Computed values

| formula | space group | system | experiment | method | remark | result |
|---|---|---|---|---|---|---|
| CoAlSi | P21/m | at 9 GPa | - | HSE | without LO-TO splitting | ω_max(Γ) 500 cm⁻¹ |
| Ni7Al | I4/mmm | -1.5% biaxial strain in the (100) plane | - | PET-OMat-S (machine-learned potential) | - | average volume per atom 10.9 Å³ per atom |
| CdPbSe₃Sn | P3m1, no. 156 | constrained to the MgPbSnSe₃ lattice | - | GGA-PBEsol | - | average nearest-neighbor distance ⟨dNN⟩ 2.895 Å; mean distance d_avg of the 6 nearest atoms from the Cd site 2.828 Å |
| Fr2MoOI5 | I4mm | -4.5% uniaxial strain along [110] | - | MN15-L | not the ground state | magnetic moment per atom 0.11 μB per atom |
| BaC₂MgO₆ | R3̄, no. 148 | - | BaC2MgO6 (R32): volume 12.21 Å³/atom (diffraction) | OFR2 | - | average volume per atom 12.0 Å³ per atom |
| CH₄ | I4̄3m, no. 217 | under an applied pressure of 0.5 GPa | - | PBEsol+D3(BJ) | - | average volume per atom 8.1 Å³ per atom |
| Ag2Ga2Te3S | C2 | - | - | r²SCAN | - | average volume per atom 28.1 Å³ per atom |
| La₂Rh | R3̄m, no. 166 | - | - | r²SCAN | doubtful: it relaxed to a cell whose proportions differ from the given one's by over 8%; without LO-TO splitting | ω_max(Γ) 130 cm⁻¹ |
| As₄Ga₃In | Pmm2, no. 25 | - | In0.25Ga0.75As (alloy, F-43m): band gap 1.18 eV (film, strained on GaAs, optical measurement) | HISS | - | theoretical E_gap 1.43 eV |
| BiMg₂P₃Si₂ | C2, no. 5 | - | - | GGA-PBEsol | - | lowest ω_opt(Γ) (< 0 if imaginary) 71.32 cm⁻¹ |
| Br₃Cl₃GeNaSc | P1, no. 1 | - | - | GGA-PBEsol | - | εs 12.6 |
| BeCdP₄Si₂ | I4̄, no. 82 | - | - | r²SCAN | - | CBM effective mass 0.34 m₀ |